Calculated properties

A H substitutional on O (site 2 of 4) in orthorhombic Ba₄Ti₃O₁₀ (Fmm2) (1 in 20) was studied in PBEsol (remark: doubtful), where its theoretical maximum gap around the Fermi energy equals 1.917 eV.

A neutral N monovacancy (site 1 of 2) in monoclinic ScInAlN₃ (C2/c) (36-atom cell) was studied in r²SCAN, where its theoretical maximum gap around the Fermi energy equals 1.607 eV and its theoretical energy of the lowest unoccupied state relative to the highest occupied state equals 0.000 eV.

Within HSE06, hexagonal RaThN₂ (P6₃/mmc) is found to have a theoretical maximum gap around the Fermi energy of 1.216 eV and a theoretical energy of the lowest unoccupied state relative to the highest occupied state of 1.216 eV.

A Ge substitutional on Sn in orthorhombic Ca₂SnO₄ (Pbam) (1 in 8) was studied in PBEsol, where its theoretical maximum gap around the Fermi energy equals 2.835 eV and its theoretical energy of the lowest unoccupied state relative to the highest occupied state equals 2.835 eV. In the lab, undoped Ca2SnO4 (Pbam) shows a band gap of 5.05 eV.

Within DD-PBE0, monoclinic Sc₂InAl₅N₈ (Pm) is found to have a theoretical maximum gap around the Fermi energy of 4.415 eV and a theoretical energy of the lowest unoccupied state relative to the highest occupied state of 4.415 eV.

Br substituting for Cl in Tl2TiFCl4 (P4/mmm) (1 in 16) was studied in HSE06, where its theoretical maximum gap around the Fermi energy equals 2.311 eV, its theoretical energy of the lowest unoccupied state relative to the highest occupied state equals 2.311 eV, its net μ_spin per cell equals 4 μB and its largest single-site spin moment (m_max) equals 0.758 μB.

LiNbO3-type MgTiO₃ (R3c) was studied in PBE0, where its theoretical maximum gap around the Fermi energy equals 5.900 eV and its theoretical energy of the lowest unoccupied state relative to the highest occupied state equals 5.900 eV. In the lab, MgTiO3 (geikielite, R-3) shows a band gap of 3.7 eV.

Within r2SCAN+D3(BJ), a Cl substitutional on Se (next to 3 Zr) in orthorhombic SrZrSe₃ (Pnma) (1 in 24) is found to have a theoretical maximum gap around the Fermi energy of 0.506 eV and a theoretical energy of the lowest unoccupied state relative to the highest occupied state of 0.000 eV.

Within HISS, a Cr substitutional on Mo (next to 3 Se and 3 Te) in a sheet of TaMoSe₃Te (1 in 6) is found to have a theoretical maximum gap around the Fermi energy of 0.536 eV, a theoretical energy of the lowest unoccupied state relative to the highest occupied state of 0.536 eV, a net μ_spin per cell of 0.000 μB and a largest single-site spin moment (m_max) of 3.145 μB.

Within PBEsol, a Zn substitutional on Cr in cubic Ba₂CrNbO₆ (Fm3̄m) (1 in 4) (remark: not the ground state) is found to have a theoretical maximum gap around the Fermi energy of 0.538 eV and a theoretical energy of the lowest unoccupied state relative to the highest occupied state of 0.000 eV.

Within r²SCAN, neutral P on the As site (site 2 of 6) in trigonal Ga₄PAs₃ (P3m1) (48-atom cell) is found to have a theoretical maximum gap around the Fermi energy of 0.962 eV and a theoretical energy of the lowest unoccupied state relative to the highest occupied state of 0.962 eV. When Ga4PAs3 (alloy, F-43m) is measured, the band gap is 1.72 eV (film, photoluminescence).

WMo3S6Te2 (Pm) was studied in GW (G0W0@r2SCAN), where its theoretical maximum gap around the Fermi energy equals 1.239 eV and its theoretical energy of the lowest unoccupied state relative to the highest occupied state equals 1.239 eV.

Within r2SCAN-L, a B substitutional on Ge in half-Heusler ZrNiGe (F4̄3m) (1 in 8) is found to have a theoretical maximum gap around the Fermi energy of 0.731 eV and a theoretical energy of the lowest unoccupied state relative to the highest occupied state of 0.000 eV.

Within HSE06, a Te substitutional on I in tetragonal CsRbBrI (P4/mmm) (25% Te) is found to have a theoretical maximum gap around the Fermi energy of 2.712 eV, a theoretical energy of the lowest unoccupied state relative to the highest occupied state of 1.155 eV, a net μ_spin per cell of 1 μB and a largest single-site spin moment (m_max) of 0.468 μB.

A Sc substitutional on Zn in wolframite-type ZnWO₄ (12.5% Sc) was studied in HSE06 (remark: doubtful: a missing or small moment may come from starting with too little spin, or none), where its theoretical maximum gap around the Fermi energy equals 4.328 eV and its theoretical energy of the lowest unoccupied state relative to the highest occupied state equals 0.000 eV.

Within HSE06, Cd5Zn3Se8 (P3m1) is found to have a theoretical maximum gap around the Fermi energy of 1.635 eV and a theoretical energy of the lowest unoccupied state relative to the highest occupied state of 1.635 eV.